Computed values

We ran DFT-r2SCAN on the AsHf9Re4 (10-10) surface in P6_3/mmc and found that its E_surf is 1.97 J/m².
We ran DFT-r2SCAN on defect chalcopyrite Al2HgTe4 and found that its maximum directional lattice thermal conductivity at 300 K from the Boltzmann transport equation with r2SCAN is 1.88 W/m-K.
When HgS2Zn in R3m is calculated with r2SCAN, harmonic, the lowest optical phonon frequency ω_opt(Γ) in r2SCAN (< 0 if imaginary) is 37 1/cm, the maximum Γ-point phonon frequency ω_max (r²SCAN, no non-analytic term correction) is 326 1/cm, the r2SCAN minimum phonon frequency ω_min over cell-doubling modes (< 0 if imaginary) is 17 1/cm, the softest unstable phonon frequency calculated with the r2SCAN functional (negative, or 0 if there is none) is 0 1/cm, the ω_max (r2SCAN) is 335 1/cm and the mode-averaged phonon frequency ω_avg from the r2SCAN meta-GGA is 176 1/cm.
We ran DFT-r2SCAN on the Cu4Sr3Zn4 (121) surface in Immm and found that its work function is 3.05 eV.
We ran DFT-r2SCAN on GdAgTe2 in P-421m and found that its κ-weighted median phonon MFP (r2SCAN, BTE, 300 K) is 24.6 nm and its 4ph scattering rate Γ_4ph normalised by the total rate for heat-carrying modes at 300 K (BTE with r2SCAN force constants) is 11.8 %.
We ran TASK on NbBr2Cl2 in Immm and found that its computed offset of the lowest direct gap above the band gap from the TASK meta-GGA is 0.01 eV.
We ran r2SCAN+rVV10 on InRhSc2 in P4/mmm and found that its width of the energy window where the principal components of Re ε differ in sign is 0.00 eV, its C* value in CIELAB colour space is 4, its L* value is 74, its a* (+ red, − green) is -1, its b* color value (+ yellow, − blue) is 4 and its plasma energy (minimum over polarisation directions) is 4.04 eV.
We ran DFT-r2SCAN on Al3CuSc2 in R-3m and found that its shear modulus G is 72 GPa and its modulus of elasticity in tension is 175 GPa.
When CrB-type YGe in Cmcm is calculated with DFT-r2SCAN, the width of the energy window where the principal components of Re ε differ in sign is 0.46 eV, the C* value in CIELAB colour space is 5, the L* value is 71, the a* (+ red, − green) is -2, the b* color value (+ yellow, − blue) is -4 and the plasma energy (minimum over polarisation directions) is 1.99 eV.
We ran DFT-HSE06 on Pb2TiO4 in P42/mbc and found that its computed bandgap is 2.64 eV.
We ran r2SCAN+rVV10 on As4O5Cl2 in P21/c and found that its shear modulus G is 8 GPa and its modulus of elasticity in tension is 19 GPa.
When LiNiSn2 in Fm-3m is calculated with DFT-r2SCAN, the net spin moment is 0.00 μ_B/atom.
We ran DFT-r2SCAN on Cs2Te2 in Pbam and found that its E_form is -1.08 eV/atom.
We ran DFT-r2SCAN on F6Hg2Ni2O in Fd-3m and found that its mean atomic volume is 12.6 Å^3/atom. Measurements on it find a volume of 12.51 Å³/atom (diffraction).
When HfSiO4 in I41/amd is calculated with an optimally tuned hybrid (PBE-based), the SR exact-exchange weight from optimal tuning is 31.9 % and the spread of the WF selected for tuning is 0.98 Å².
When LiS2Sc in R-3m is calculated with r2SCAN's bands fitted to HSE06's (with spin-orbit coupling), the energy gap Eg of the band structure used, at the HSE06+SOC level is 2.46 eV.